Calculated properties

compound & symmetry & system & theory & remark & result & expt. \\
\hline
Mg$_4$PdAg$_2$ & R$\bar{3}$m & Hg$_\text{Ag}$, 1/8 substitution & mBEEF & doubtful: it includes the strain energy of another functional's geometry & substitutional energy -0.23 eV & - \\
B2 TiCo & Pm-3m & In substituting for Ti, 1 in 16 & DFT-LDA & - & D(E) averaged from about 0.4 eV below to about 0.4 eV above E$_F$ 1.269 states/eV per atom; spin polarisation near the Fermi level 4.27 %; total magnetic moment per cell 5.607 μB; maximum spin magnetic moment on a single atom 0.518 μB & - \\
La4AlSn3 & Pmm2 & neutral La vacancy (next to 1 Al and 6 Sn), 32-atom cell & r2SCAN meta-GGA & - & D(E) averaged from about 0.4 eV below to about 0.4 eV above E$_F$ 0.753 states/eV per atom & - \\
Zn$_6$S$_3$Se$_2$Te & Cm & - & HSE06 hybrid DFT & - & calculated largest eigenvalue gap in the neighborhood of the Fermi level 2.056 eV; calculated energy gap between occupied and unoccupied states 2.056 eV & - \\
NiBiSe & - & film, in (001) orientation,, thickness t ≈ 9 Å & DFT-LDA & - & vacuum work function 4.50 eV & - \\
Hf2TaS5Te & P3m1 & Se substituting for S (site 4 of 5), 1 in 20 & HSE06+D3(BJ) & - & substitutional energy 0.59 eV & - \\
Ta2Pd9Au & P4/mmm & neutral Au-on-Ta antisite, 24-atom cell & r2SCAN meta-GGA & - & D(E) averaged from about 0.4 eV below to about 0.4 eV above E$_F$ 0.593 states/eV per atom & - \\
Ga$_2$Al$_3$As$_5$ & Cm & (010) surface plane, film 6.0 angstroms in thickness & r2SCAN meta-GGA & - & γ$_{surf}$ 0.85 J/m² & - \\
Ti2V3C4 & C2/m & (001) surface, 6.3 Å film & vdW-DF3-opt1 & - & D(E) averaged from about 0.2 eV below to about 0.2 eV above E$_F$ 0.770 states/eV per atom & - \\
CdZn$_4$Se$_4$Te & I$\bar{4}$m2 & - & DFT (PBEsol) & without LO-TO splitting & top zone-centre optical mode 227 cm-1 & - \\
antiperovskite Ba3SnO & Pm-3m & P substituting for O, 1 in 8 & r2SCAN meta-GGA & doubtful & substitutional energy 4.56 eV & - \\
TaWMo$_2$N$_4$ & C2 & W$_\text{Mo}$[0] (site 1 of 2), 24 atoms/cell & DFT (PBEsol) & - & D(E) averaged from about 0.4 eV below to about 0.4 eV above E$_F$ 0.498 states/eV per atom & - \\
HfZrGe$_2$ & Pmc2$_1$ & (010) surface plane, film 10.7 angstroms in thickness & HSE06 hybrid DFT & - & vacuum work function 3.81 eV & - \\
TiPd$_7$Cu$_4$ & P$\bar{3}$m1 & (10$\bar{1}$0) surface plane, film 3.7 angstroms in thickness & r²SCAN+SOC & - & D(E) averaged from about 0.2 eV below to about 0.2 eV above E$_F$ 0.749 states/eV per atom & - \\
MgHgZn$_2$TeSe$_3$ & Cm & - & evGW0@r²SCAN & - & calculated VBM–CBM gap 1.95 eV & - \\
MgCo4Ga3 & R-3m & (11-20) surface, 4.0 Å film & r2SCAN meta-GGA & - & D(E) averaged from about 0.2 eV below to about 0.2 eV above E$_F$ 0.623 states/eV per atom; spin polarisation near the Fermi level -32.82 %; maximum spin magnetic moment on a single atom 1.786 μB & - \\
CuSbSnS4 & Imma & Pb substituting for Sn, 1 in 4 & HSE06 hybrid DFT & - & D(E) averaged from about 0.4 eV below to about 0.4 eV above E$_F$ 0.249 states/eV per atom & - \\
alpha-nickel molybdate & - & Pt$_\text{Ni}$ (site 2 of 2), 1/4 substitution & HSE06 hybrid DFT & - & calculated largest eigenvalue gap in the neighborhood of the Fermi level 2.636 eV; calculated energy gap between occupied and unoccupied states 2.636 eV; total magnetic moment per cell 6 μB; maximum spin magnetic moment on a single atom 1.730 μB & undoped NiMoO4 (C2/m): optical gap 2.81 eV (powder, UV-Vis diffuse reflectance) \\
Zr$_2$TiSn$_2$Se$_{10}$ & C2/m & - & SCAN+rVV10 & - & calculated largest eigenvalue gap in the neighborhood of the Fermi level 0.301 eV; calculated energy gap between occupied and unoccupied states 0.301 eV & - \\
lanthanum titanium trioxide (LaTiO$_3$) & R$\bar{3}$c & - & DFT (PBEsol) & - & lattice parameter a 5.569 Å; c lattice constant 13.37 Å & - \\
ThRh4B4 & P42/nmc & Ba substituting for Th, 1 in 4 & DFT (PBEsol) & - & lattice parameter a 5.349 Å; c lattice constant 7.498 Å; average nearest-neighbor distance at the 24-coordinate dopant site 3.128 Å; volumetric strain based on volume per atom 0.707 % & - \\
LaYPd$_2$ & P4/mmm & Pt$_\text{Pd}$, 1/16 substitution & optB88-vdW & doubtful: it includes the strain energy of another functional's geometry & substitutional energy -0.78 eV & - \\
WCu$_6$Ni & P4/mmm & - & PBEsol+DMFT & - & largest long-lived d-shell local moment in the paramagnetic state 0.122 μB; largest instantaneous d-electron local moment 0.961 μB; mass enhancement m*/m 1.073 & - \\
V$_4$Cr$_2$Mn$_3$ & P$\bar{3}$m1 & (10$\bar{1}$0) surface plane, film 13.9 angstroms in thickness & HSEsol & - & D(E) averaged from about 0.2 eV below to about 0.2 eV above E$_F$ 0.453 states/eV per atom & - \\
Mo$_2$N$_3$ & Cm & C$_\text{i}$[0], 30 atoms/cell & r2SCAN meta-GGA & - & total magnetic moment per cell 0.042 μB; maximum spin magnetic moment on a single atom 0.026 μB & - \\
cubic perovskite SRO & - & - & HSE06 hybrid DFT & - & D(E) averaged from about 0.4 eV below to about 0.4 eV above E$_F$ 0.175 states/eV per atom; spin polarisation near the Fermi level -92.97 %; Hill-averaged shear modulus G$_H$ 97.67 GPa; Young's modulus E in the Hill approximation 252.2 GPa; elastic stiffness constant C$_{11}$ 377.2 GPa; elastic stiffness constant C$_{12}$ 113.6 GPa & SrRuO3 (Pnma): shear modulus 60.1 GPa (sound velocities), Young's modulus 161 GPa (sound velocities) \\
Sr$_2$MgRhO$_6$ & R$\bar{3}$ & - & PBEsol+DMFT & not the ground state & largest long-lived d-shell local moment in the paramagnetic state 1.562 μB; largest instantaneous d-electron local moment 2.087 μB & - \\
Cu$_2$ZnIn$_2$S$_5$ & P1 & Hg$_\text{In}$ (site 1 of 2), 1/8 substitution & DFT (PBEsol) & - & substitutional energy 1.22 eV & - \\
IrPd$_2$Te$_6$ & P$\bar{3}$1m & (10$\bar{1}$0) surface plane, film 6.2 angstroms in thickness & r2SCAN meta-GGA & - & γ$_{surf}$ 0.61 J/m² & - \\
Cd$_2$Zn$_3$Se$_2$Te$_3$ & Cm & - & HSE06 hybrid DFT & - & formation enthalpy -0.68 eV/atom & - \\
coldwellite (Pd$_3$Ag$_2$S) & - & (001) surface plane, film 7.2 angstroms in thickness & DFT (PBEsol) & - & D(E) averaged from about 0.2 eV below to about 0.2 eV above E$_F$ 0.551 states/eV per atom & - \\
Ga$_4$Al$_2$P$_3$As$_3$ & P$\bar{4}$m2 & In$_\text{Ga}$ (site 1 of 2), 1/16 substitution & MACE-MPA-0 (machine-learned potential) & - & substitutional energy 0.49 eV & - \\